Computed values

When As1 La2 Ni2 P1 (P-6m2) is calculated with r²SCAN, the volume is 19.9 Å³/atom. We ran r2SCAN+D4 on Au1 Ga1 S1 Se1 (R3m) and found that its volume is 23.8 Å³/atom. We ran AM05 on vacancy-ordered double perovskite Cs2PbCl6 (Fm-3m) and found that its energy of formation is -1.33 eV/atom. When Ni1 Si2 (Fm-3m) (ε_biax = -1.5% in the (110) plane) is calculated with r²SCAN (remark: without LO-TO splitting), the top optical phonon is 358 cm-1. When Cd1 Mg2 S5 Zn2 (I-4m2) (ε_biax = +3% in the (001) plane) is calculated with HSE06, the theoretical smallest direct gap is 3.241 eV. We ran HSE06+BSE on Ba1 Mg2 O3 (Immm) (ε_biax = -0.75% in the (010) plane) and found that its binding energy of the lowest direct exciton is 0.524 eV and its refractive index at 589 nm with excitons is 2.015. We ran r²SCAN on ordered Zn0.25Cd0.75O2 (R-3) and found that its volume is 11.7 Å³/atom. We ran HSE06 on InGa3N4 (Pmm2) (at 8 GPa) and found that its theoretical band gap is 2.28 eV. When In0.25Ga0.75N (alloy, wurtzite, P63mc) is measured, the band gap is 2.71 eV (film, spectroscopic ellipsometry). When C1 La4 S2 Se1 (P2/m) is calculated with r²SCAN, the mean distance from the La site to its 6 nearest neighbours is 2.946 Å. When Al5P2As2Sb (R3m) is calculated with r²SCAN, the lattice constant a is 4.024 Å, the lattice constant c is 49.44 Å, the density is 3.365 g/cm³, the mean distance to the nearest neighbour is 2.430 Å, the shortest distance from As to its first shell of neighbours is 2.458 Å and the longest distance from As to its first shell of neighbours is 2.463 Å. We ran r2SCAN+rVV10 on ordered ReS1.5Se0.5 (Pm) and found that its energy of formation is -0.45 eV/atom. When β-MoSi2 (ε_biax = -2.4% in the (10-10) plane) is calculated with PBEsol, the energy relative to the unstrained cell is 25.90 meV/atom and the mean in-plane stress, positive in tension is -13.55 GPa. We ran HSE06 on S3 V2 (R-3c) (at 2 GPa) and found that its volume is 14.8 Å³/atom. We ran PBEsol on Cu1 Hf1 Sc1 (P4/mmm) and found that its resistivity times mean free path, ρλ (along c) is 14.97 10⁻¹⁶ Ω m², its Poisson's ratio (Hill average) is 0.340, its longitudinal speed of sound in a polycrystal is 4.117 km/s, its transverse speed of sound in a polycrystal is 2.028 km/s and its elastic Debye temperature is 257.2 K. We ran HSE06 on Ca1 O8 W2 Zn1 (I-4) and found that its mean electron mass is 0.94 m_e. When pyrite-type PbO2 (under +4.5% shear between [110] and [001]) is calculated with SG4 (remark: without LO-TO splitting), the top optical phonon is 542 cm-1. As measured, unstrained PbO2 (P42/mnm) has a highest zone-centre phonon of 653 cm⁻¹ (Raman). We ran MN12-SX on Mg1 S3 Zn2 (P31m) and found that its theoretical smallest direct gap is 3.500 eV. When Cd1 Ga4 O8 Zn1 (C2/m) (under +3.6% shear between [001] and [010]) is calculated with BEEF-vdW, the theoretical smallest direct gap is 1.110 eV. We ran MACE-MPA-0 (machine-learned potential) on Mn1 Ni1 Sr1 Zn1 (R3m) and found that its shear modulus (Hill average) is 24.70 GPa, its Young's modulus (Hill average) is 64.00 GPa, its elastic constant C11 is 123.9 GPa, its elastic constant C12 is 49.40 GPa, its elastic constant C13 is 16.63 GPa and its elastic constant C33 is 79.27 GPa. When Hf1 Nb1 O6 Y1 (P-31c) is calculated with PBEsol, the theoretical smallest direct gap is 3.682 eV. When Co4 Pt1 Sc1 (F-43m) is calculated with PBEsol, the lowest optical phonon at the zone centre (negative if imaginary) is 113.2 cm⁻¹. When MnMoF6 (R-3) is calculated with r²SCAN (remark: doubtful: the run may have ended in a false, metastable or unconverged electronic or spin state; without LO-TO splitting), the top optical phonon is 505 cm-1. We ran r²SCAN on rock-salt BaTe (Fm-3m) (at 2 GPa) and found that its hole mass (harmonic mean over directions) is 0.405 m_e. We ran SevenNet-l3i5 (machine-learned potential) on Cs2SrPb2Se4 (C2/m) and found that its energy of formation is -1.10 eV/atom.